Simulation summary

Calculations on a v_{Pt}⁰ center in fluorite-type PtAl₂ (Fm3̄m) (Al-rich case, periodic cell with 48 atoms) with DFT (r2SCAN) yield a formation energy of 0.97 eV.
With DFT (PBEsol), we obtain for Cu₂TlTe₂ (I4/mmm) a lattice parameter along the a axis of 3.915 Å and a lattice parameter c of 15.33 Å. In the lab, it shows c = 15.21 Å (single crystal, single-crystal X-ray diffraction).
With DFT (PBEsol), we obtain for a rhombohedral LaAlO₃(112̄0) slab (film 5.4 angstroms in thickness) an EA of 2.19 eV.
With PBE+D3(BJ), we obtain for a v_{Nb}⁰ center (site 1 of 3) in ordered Ta₀.₂₅Nb₀.₇₅SSe (P3m1) (periodic cell with 36 atoms) (remark: doubtful) an electronic density of states near the Fermi level (within about 0.4 eV) of 0.607 states/eV per atom.
With DFT (PBEsol), we obtain for the (111) surface of Cu2O (Pn-3m) (9.8 Å film) an EA of 4.31 eV. Measurements on Cu2O (cuprite, Pn-3m) find an electron affinity of 3.2 eV.
With DFT (PBE), we obtain for Ni₂AlSb (Pmm2) a formation energy per atom of -0.21 eV/atom.
Calculations on delta′-Ti₂N (I4₁/amd) with PET-MAD-S 1.6 (machine-learned potential) yield a formation energy per atom of -1.48 eV/atom. As measured, Ti2N (P42/mnm) has a formation enthalpy of -397.4 kJ/mol (handbook value quoted as experimental).
Calculations on a v_{Hg}⁰ center in HgP₄ (P2₁/c) (P-rich case, periodic cell with 40 atoms) with DFT (r2SCAN) yield a formation energy of 1.59 eV.
Calculations on a Cu_{Ir} center (site 5 of 6) in Ir₁₁Ni (P6̄m2) (2.27% Cu-doped) with DFT (PBE) yield a lattice parameter along the a axis of 2.738 Å, a lattice parameter c of 26.36 Å, an average distance from the dopant site to its 12 nearest neighbors of 2.726 Å and a relative change in mean atomic volume of -0.309 %.
With DFT (PBE), we obtain for Cd2Zn3O5 (Cm) a lattice parameter along the a axis of 11.40 Å, a b of 3.391 Å and a lattice parameter c of 8.377 Å.
With DFT (PBE), we obtain for an ordered In₀.₈Al₀.₂P₀.₈As₀.₂(112̄0) slab (R3m) (film 8.3 angstroms in thickness) an EA of 4.02 eV.
With DFT-LDA, we obtain for WSeTe (P6₃mc) a calculated direct gap E_g,dir of 1.390 eV.
Calculations on an ordered Ga₀.₅Al₀.₅P(010) slab (Pmc2₁) (film 13.3 angstroms in thickness) with DFT (PBEsol) yield an E_surf of 0.90 J/m².
Calculations on a wurtzite AlN(101̄0) slab (P6₃mc) (film 5.4 angstroms in thickness) with PBE0@PBE yield an ionization energy of 7.00 eV. As measured, AlN (P63mc) has an ionisation energy of 9.5 eV (air-exposed epitaxial film, unchanged after sputter and anneal, synchrotron ARUPS).
With DFT (r2SCAN), we obtain for the (001) surface of Ti2Pd3 (Cmcm) (6.8 Å film) (remark: doubtful: it includes the strain energy of another functional's geometry) an E_surf of 1.66 J/m².
Calculations on a W_{Mo} center in ScTaMo₄ (F4̄3m) (25% W-doped) with DFT (r2SCAN) yield an electronic density of states near the Fermi level (within about 0.4 eV) of 0.481 states/eV per atom.